DFT results

Formula, Space group, Case, experimental value, Method, Remark, Result
orthorhombic CaBr2, -, -, -, r²SCAN+rVV10, -, net magnetic moment μ 0.0 μB/atom
ScSI, No. 59, -, -, HSE06, -, computed smallest valence-to-conduction band separation at the same k-point 2.66 eV; computed energy gap including spin-orbit interaction 2.35 eV
Sr2MoO5, No. 62, -, -, r²SCAN+rVV10, -, E_f -2.9 eV atom⁻¹
Y12Ni6Ge, No. 204, -, -, r2SCAN, -, cell volume per atom 24 Å³/atom
brownmillerite-type Sr2In2O5, -, -, -, r2SCAN, no self-trapped carrier was found, self-trapping energy for holes 0.00 eV
Zr2BN, No. 63, C in an interstitial position (C_i), -, r2SCAN, -, C–host binding energy for a single guest atom 0.29 eV; relaxation volume of one C interstitial 6.7 Å³; ΔM_tot of the cell on adding one C atom 0.00 μB
rhombohedral LaAlO3, R-3c, -, "density 6.51 g/cm³ (pseudocubic perovskite, single crystal, 298 K)", r2SCAN, -, density 6.51 g/cc; decomposition energy ΔEd (compound minus competing phases) -70 meV per atom; cohesive energy (E_coh) 6.83 eV atom⁻¹
Ti2AlN MAX phase, -, "neutral Al vacancy (V_Al), Al-rich regime", -, r2SCAN, -, defect formation energy 3.3 eV
Ca2InN, No. 63, -, -, r²SCAN+rVV10, -, bulk modulus K 50 GPa
paraguanajuatite (Bi2Se3), -, -, band gap 0.35 eV (rhombohedral alpha), HSE06, -, computed energy band gap 0.7 eV
ordered MgSe0.5S0.5, No. 122, -, -, HSE06, -, computed smallest valence-to-conduction band separation at the same k-point 3.96 eV; computed energy gap including spin-orbit interaction 3.88 eV
β-Ca3Al2N4, -, -, -, HSE06 with spin-orbit coupling, -, difference between the direct and fundamental band gaps (HSE06+SOC) 0.00 eV; HSE06 band gap reduction due to spin-orbit coupling 0.00 eV
AlB2, No. 191, (0001) surface plane, -, r2SCAN, "on (0001), next to Al", DFT-r2SCAN energy of side-by-side H2 dissociation products -1.38 eV
Mn4Fe2Ga3, No. 164, -, -, r2SCAN, 48% if the elements aren't told apart, percentage area of the main crystallographic form in the equilibrium habit 32 %
Dy3Co2In2, No. 65, (010) surface plane, -, r2SCAN, "on the Dy side of (010), next to Co and Dy", DFT-r2SCAN energy of side-by-side H2 dissociation products -1.75 eV
Mo5GeB2, No. 140, -, -, r2SCAN, -, E_f -0.3 eV atom⁻¹
Cu2CdSiTeSe3, No. 8, -, -, r2SCAN, -, ε∞ (r2SCAN) 9.08
LaPt5, No. 191, -, -, r2SCAN, -, bulk modulus K 195 GPa
Zr2AlC MAX phase, P63/mmc, (0001) surface, -, r2SCAN, -, E_surf 1.9 J m-2
MnCo5, No. 65, -, -, r2SCAN, -, E_f 0.0 eV atom⁻¹
skutterudite TbRu4P12, -, -, -, r2SCAN, -, E_f -0.7 eV atom⁻¹
PbBi6Te10, R-3m, -, -, HSE06, -, computed energy band gap 0.8 eV
GaZr3S3, P21/m, (001) surface, -, r2SCAN, -, E_surf 0.4 J m-2
Li8Au, No. 139, -, -, r2SCAN, -, cell volume per atom 18 Å³/atom